MnGeO3 (Pbca): theory against experiment

Density: measured: 4.777 g/cm³ (orthopyroxene, calculated from lattice constants, X-ray diffraction) | calculated: r2SCAN+U 4.75 g/cm³
Debye temperature: measured: 230 K (orthopyroxene (enstatite type), calorimetric, from heat capacity between 15.6 and 29 K) | calculated: r2SCAN+U 446 K; BLYP 366 K; LDA 414 K; PBE+U 419 K; PBE 390 K; PBEsol 405 K; r2SCAN 438 K; revPBE 366 K; HSE06 437 K; r2SCAN0 462 K; HSEsol 447 K; PBE0 438 K; r2SCAN+D4 441 K; r2SCANh 449 K
Volume: measured: 12.20 Å³/atom (diffraction); 12.07 Å³/atom (diffraction) | calculated: PBE+U 12.89 Å³/atom; PBE 12.7 Å³/atom; r2SCAN 12.2 Å³/atom; optB86b-vdW 12.25 Å³/atom; B3LYP 12.75 Å³/atom; LDA 11.6 Å³/atom; PBEsol 12.09 Å³/atom; RPBE 13.4 Å³/atom; HSE06 12.37 Å³/atom; r2SCANh 12.16 Å³/atom; AM05 12.25 Å³/atom; vdW-DF-cx 12.15 Å³/atom; r2SCAN+U 12.28 Å³/atom; PBE0 12.35 Å³/atom